DFT results

LAK run on WSiC2 [Cm] finished: density of states within about 0.4 eV of the Fermi level = 0.298 states/eV per atom
vdW-DF-cx run on Ti2Al3C4 [P63/mmc] finished: density of states within about 0.4 eV of the Fermi level = 0.166 states/eV per atom
DFT (PBE) run on ZrTa3Si2 [Pmc21] finished: density of states within about 0.4 eV of the Fermi level = 0.589 states/eV per atom
revPBE run on ZrTa5C6 [P-3m1] finished: density of states within about 0.4 eV of the Fermi level = 0.299 states/eV per atom
DFT (PBE) run on kagome LuMn6Sn6, under biaxial strain of +2% in the (0001) plane finished: density of states within about 0.4 eV of the Fermi level = 0.603 states/eV per atom, spin polarisation near the Fermi level = -17.33 %, largest spin moment on one atom = 2.286 μB, energy relative to the unstrained cell = 10.79 meV/atom, mean in-plane stress, positive in tension = 4.813 GPa; vs expt.: unstrained LuMn6Sn6 (P6/mmm): ordered moment 2.15 μB (for Mn, 2 K, neutron diffraction)
DFT (PBE) run on Ta4WTi2C7 [Cm], -2.4% biaxial strain in the (001) plane, other dimensions held (remark: doubtful: the average over energy may be far from the value at the Fermi level itself, and can even change the other way) finished: density of states within about 0.4 eV of the Fermi level = 0.313 states/eV per atom
PBE+D3(BJ) run on Al3B5N8 [P3m1], external pressure of 0.5 GPa finished: density of states within about 0.4 eV of the Fermi level = 0.175 states/eV per atom
DFT (PBE) run on RbOs2O6 [Fd-3m], +3% uniaxial strain along [001] finished: density of states within about 0.4 eV of the Fermi level = 0.613 states/eV per atom